Calculated properties

According to PET-OMat-S (machine-learned potential), tetragonal RuAl2 (I4/mmm) has an elastic constant C44 of 154.5 GPa, a Poisson's ratio (Hill average) of 0.235, a longitudinal speed of sound in a polycrystal of 7.123 km/s, a transverse speed of sound in a polycrystal of 4.192 km/s and an elastic Debye temperature of 573.7 K. When RuAl2 (orthorhombic TiSi2 type, Fddd) is measured, the Debye temperature is 520 K (ceramic, from elastic constants, ultrasonic pulse echo).
At the r2SCAN level, orthorhombic PdPtSi2 (Pmn21) (+1% biaxial strain parallel to (001)) shows a volume of 15.1 Å³ per atom.
According to MACE-MPA-0 (machine-learned potential), RuNb2WC4 (Pmm2) has a shear modulus (Hill average) of 115.2 GPa and a Young's modulus (Hill average) of 308.1 GPa.
At the MACE-MPA-0 (machine-learned potential) level, orthorhombic NbRu3O8 (Cmmm) shows a shear modulus (Hill average) of 59.21 GPa and a Young's modulus (Hill average) of 163.0 GPa.